Computed values

Crystal & Space group & Case & Method & Remark & Bulk modulus B$_0$ [GPa] & lab value \\
\hline
PdAu$_4$ & No. 71 & - & DFT-PBEsol & - & 181 & - \\
W$_3$Se$_4$ & No. 176 & in the Nb$_3$Se$_4$ lattice & DFT-PBEsol & - & 53 & - \\
TaNb3Co2Si4 & C2 & - & DFT-PBEsol & - & 226 & - \\
VGe$_2$ & No. 180 & - & DFT (r2SCAN) & - & 147 & - \\
Co$_8$NiPt & No. 156 & - & PET-OMat-S (machine-learned potential) & - & 176 & - \\
Nb$_2$MoNi & No. 123 & - & MACE-MPA-0 (machine-learned potential) & - & 187 & - \\
Ba$_2$Au$_3$ & No. 166 & - & MACE-MPA-0 (machine-learned potential) & - & 32 & - \\
BaNiGe$_2$ & No. 63 & - & DFT (r2SCAN) & - & 69 & - \\
Ru2RhAl & P4/mmm & - & optPBE-vdW & - & 228 & - \\
LaBi & No. 123 & - & DFT-PBEsol & - & 57 & LaBi (rock salt (B1), Fm-3m): bulk modulus 52 GPa (powder, high-pressure synchrotron XRD) \\
LaCoAs & No. 109 & - & DFT (r2SCAN) & doubtful: a missing or small moment may come from starting with too little spin, or none & 107 & - \\
Ta$_3$CdN & No. 63 & - & DFT-PBEsol & - & 205 & - \\